Simulation summary

alpha-GaPO4 (P3121) by DFT-r2SCAN -> optical dielectric constant 2.60, frequency of the lowest-lying optical mode 53 cm⁻¹, ω_max(Γ) with LO–TO splitting 1193 cm⁻¹, inverse effective dielectric constant (1/ε∞ − 1/ε_0) 0.205 [measured: electronic permittivity 2.57 (optical)]
K2CuTaO4 (P4/mmm, no. 123) by DFT-r2SCAN -> optical dielectric constant 4.34, lowest optical phonon frequency at Γ 86 cm⁻¹, ω_max(Γ) with LO–TO splitting 847 cm⁻¹, average polar-mode frequency ⟨ω⟩ 102 cm⁻¹
NaBeP (C2/m, no. 12) by DFT-HSE06 -> optical dielectric constant 5.87, lowest optical phonon frequency at Γ 53 cm⁻¹, ω_max(Γ) with LO–TO splitting 749 cm⁻¹
CsNaLi3Cl5 (Pm, no. 6) by DFT-r2SCAN -> optical dielectric constant 2.44, lowest optical phonon frequency at Γ 46 cm⁻¹, ω_max(Γ) with LO–TO splitting 445 cm⁻¹, average polar-mode frequency ⟨ω⟩ 106 cm⁻¹